Calculated properties

Calculations on rhombohedral NbMo4 (R-3m, #166) with G0W0@r2SCAN yield a G0W0 quasiparticle lifetime of electrons 2 eV above the Fermi level of 17.3 fs, an electron inelastic mean free path λ at 2 eV in the G0W0 approximation of 7.6 nm, an electron inelastic mean free path λ at 5 eV in the G0W0 approximation of 1.4 nm, a τ_h at 2 eV (G₀W₀) of 10.8 fs and an inelastic mean free path (IMFP) of 2 eV holes from G₀W₀ of 4.8 nm.
With r²SCAN, we obtain for rhombohedral CdAlSbTe (R3m, #160) (temperature: 300, grain: 2) a c-axis lattice thermal conductivity at 300 K from the Boltzmann transport equation with r2SCAN of 7.06 W/mK.
Calculations on orthorhombic Ca3Bi2O (Cmcm, #63) with r2SCAN+rVV10 yield a formation energy per atom of -1.69 eV per atom.
Calculations on orthorhombic BaSiO3 (Pnma, #62) with r²SCAN yield a V/N of 16.1 Å^3/atom.
Calculations on the orthorhombic MgSn2O3 (001) surface (Pnma, #62) with r²SCAN yield a surface energy per unit area of 0.46 J m-2.
Calculations on triclinic SrCaMn(PO4)2 (P-1, #2) with r2SCAN+U yield a formation energy per atom of -2.96 eV per atom.
With isotropic Eliashberg theory in r2SCAN, we obtain for trigonal Ni2In3 (P-3m1, #164) an isotropic Eliashberg T_c (r2SCAN, SOC-corrected where applicable) of 0.0 K.
Calculations on the hexagonal Sc2Fe3Al (10-11) surface (P63/mmc, #194) with r²SCAN yield a surface energy per unit area of 1.96 J m-2.
Calculations on the hexagonal HfZr2 (30-31) surface (P6/mmm, #191) with r²SCAN yield a surface energy per unit area of 2.06 J m-2.
Calculations on rhombohedral MnPdF6 (R-3, #148) with HSE yield a highest Γ-point phonon frequency without LO–TO splitting (HSE06) of 633 cm⁻¹, a band strength A of the most intense infrared absorption with the HSE06 hybrid functional of 1824 km/mol per formula unit, a summed intensity of all IR-active modes per unit volume with the HSE06 hybrid functional of 32.48 km/mol per Å³, a fraction of the total IR intensity in the strongest line (HSE06) of 54 % and a frequency ω of the mode with the highest IR intensity at the HSE06 level of 570 cm⁻¹.
With r2SCAN+rVV10, we obtain for Sb8Te3 (R-3m) a formation energy per atom of -0.06 eV per atom.
With r²SCAN, we obtain for the cubic Mn3Si (100) surface (Pm-3n, #223) a surface energy per unit area of 1.72 J m-2.
Calculations on beta-Sr2SiO4 (temperature: 300) with HSE yield a lattice thermal conductivity along the c axis at 300 K (BTE, HSE06) of 1.46 W/mK.
Calculations on chalcopyrite CuGaTe2 with r²SCAN yield a V/N of 27.3 Å^3/atom.
Calculations on La5NiI5 (C2/m) with HSE yield a ρ of 6.03 g cm⁻³ and an energy relative to competing phases of 24 meV/atom.
Calculations on rhombohedral Tb2Fe3Al (R-3m, #166) with r2SCAN+DMFT at 600 K with a fixed double counting yield a resistivity change with the assumed scattering rate scaled by 0.1 of 14 % and an electronic thermal conductivity κ_e in the paramagnetic state at 600 K from DMFT of 13.8 W/mK.
With r²SCAN, we obtain for cubic CoNi6Al (Fm-3m, #225) a formation energy per atom of -0.20 eV per atom.
With r²SCAN, we obtain for BaIn2Sb4 (Pnma) a lattice thermal conductivity along the most conductive direction at 300 K (BTE, r2SCAN) of 1.32 W/mK.
With vdW-DF-cx, we obtain for orthorhombic HfTe5 (Cmcm, #63) a V/N of 32.5 Å^3/atom. In experiments on HfTe5 (Cmcm), the volume is 32.95 Å³/atom (diffraction).
Calculations on tetragonal Y3Pd2Au3 (P4/mmm, #123) with r2SCAN+rVV10 yield a V/N of 20.3 Å^3/atom.
With r²SCAN, we obtain for Co4Zn (I4/m) a highest magnetic moment on any atom of 1.86 μ_B, a magnetisation μ_0M of 1.44 T, a Fermi-level spin polarization magnitude of 54 % and an E(lowest non-FM order) − E(FM) of 160 meV per magnetic atom.
Calculations on GaGe2Sb (I-42d) with r2SCAN+rVV10 yield a formation energy per atom of 0.01 eV per atom.
Calculations on the orthorhombic Mn5Co6Ga (010) surface (Cmmm, #65) with r²SCAN yield a surface energy per unit area of 2.18 J m-2.
Calculations on LuRhO3 perovskite with HSE yield a theoretical energy band gap of 2.76 eV. Experimentally, LuRhO3 (Pnma) has a band gap of 2.2 eV (perovskite, approximate value).
With r²SCAN, we obtain for rhombohedral ZnAlAsS (R3m, #160) a formation energy per atom of -0.80 eV per atom.
Calculations on tetragonal La4GeP2 (I-42d, #122) with r2SCAN, for the best-conducting or the mean polarisation (remark: above a zero of ε1 at 0.89 eV that is too damped to count) yield a lowest plasmon excitation energy (polarization-averaged or polarized along the best-conducting direction) of 13.97 eV.
With r²SCAN, we obtain for the orthorhombic Y3InS6 (131) surface (Cmc21, #36) a surface energy per unit area of 0.65 J m-2.
With r²SCAN, we obtain for orthorhombic MnCo6Al5 (Cmmm, #65) a V/N of 11.4 Å^3/atom.
Calculations on rhombohedral CaLu2Co9 (R-3m, #166) with r2SCAN+DMFT at 600 K with a fixed double counting, paramagnetic, with an assumed rate for phonons yield a dc resistivity ρ at T = 600 K (DMFT) of 96 micro-ohm cm.
With r2SCAN with independent particles and HSE06's gap, at long wavelengths, we obtain for tetragonal Ba2AgScO4 (P4/mmm, #123) (gap: HSE06, wavelength: 589, thickness: 500) a static refractive index in the independent-particle approximation of 2.069 and a Δn(ω→0) in the IPA of 0.067.
With r2SCAN+rVV10, we obtain for the monoclinic AuGaSe2 (110) surface (Cc, #9) a surface energy per unit area of 0.52 J m-2.
Calculations on orthorhombic CdZn2Se3 (Imm2, #44) (temperature: 300) with Boltzmann equation in r2SCAN+rVV10 yield a r²SCAN+rVV10 κ_l,avg at T = 300 K of 7.23 W/mK, a lattice thermal conductivity along the least conductive direction at 300 K (BTE, r2SCAN) of 6.78 W/mK, a highest-to-lowest directional ratio of lattice thermal conductivity κ_l at 300 K obtained by solving the BTE with r2SCAN force constants of 1.18, an average phonon broadening relative to mode frequency at 300 K from the BTE with the r2SCAN functional of 1.61 % and a fraction of the phonon thermal conductivity carried by interband tunneling at 300 K (r2SCAN BTE) of 1.43 %.